| compound | symmetry | system | functional | calculated largest spacing between adjacent energy levels near the Fermi level [eV] | calculated HOMO-LUMO gap [eV] | expt. |
|---|---|---|---|---|---|---|
| CaCl2-type germanium dioxide | Pnnm | neutral O vacancy defect, 24-atom supercell at -1% (100) epitaxial strain | HSE06@PBE | 2.356 | 2.356 | undoped GeO2 (rutile, P42/mnm): band gap = 4.68 eV (10 K, optical absorption) |